Calculated properties

Crystal	Space group	Case	observed	Method	Computed band gap [eV]
Sc2TeSe	Cm	-	-	HSE	0.00
CuScS2	P-4m2	-	CuScS2 (P3m1): band gap 2.05 eV (powder, diffuse reflection spectroscopy)	HSE	2.41
Sr6TaSe8	Fm-3m	-	-	r²SCAN	0.00
Li2TlGaSe4	Aem2	-	-	CAM-B3LYP	4.22
TaV5	P-3m1	-	-	OFR2	0.00
Zr2IrNi3Si4	P-4m2	+1% biaxial strain in (001), no Poisson relaxation	-	HSE	0.00
C8H6N2S6	P2_1/c	pressure: 1.5 GPa	-	DFT-LDA	0.35
C2H4P4	Cc	-	-	r²SCAN+D3(BJ)	2.26